When BaZnOS (space group Pca21) is calculated with PET-OMAD-S (machine-learned potential), the volume is 20.6 Å³/atom. In experiments on BaZnOS (Cmcm), the volume is 19.47 Å³/atom (240 K, diffraction).
We ran PET-MAD-S 1.6+D3(BJ) (machine-learned potential) on LaH2Br (space group C2/m, no. 12) and found that its volume is 18.5 Å³/atom.
When KNaPH (space group P3m1, no. 156) is calculated with r²SCAN, the volume is 23.1 Å³/atom.
We ran HSEsol on CdZnSiGeAs4 (space group I-4, no. 82) and found that its volume is 22.7 Å³/atom.
We ran r²SCAN on LaCrCl6 (space group Fm-3m, no. 225) and found that its volume is 33.5 Å³/atom.
We ran SevenNet-l3i5 (machine-learned potential) on HfZr2Co (space group Cmc21, no. 36) and found that its volume is 19.7 Å³/atom.
When ordered Nb2W2.5Mo0.5 (space group P4/mmm, no. 123) is calculated with GGA-PBEsol, the volume is 16.3 Å³/atom.
When NbMoCo2Si2 (space group Pmn21, no. 31) is calculated with PET-OMat-S (machine-learned potential), the volume is 13.0 Å³/atom.